Computed values

- orthorhombic palladium disulfide, -1.5% equibiaxial strain in (001): rev-vdW-DF2 average volume per atom 19.0 Å^3/atom; vs measured: unstrained PdS2 (Pbca): volume = 18.99 Å³/atom (diffraction)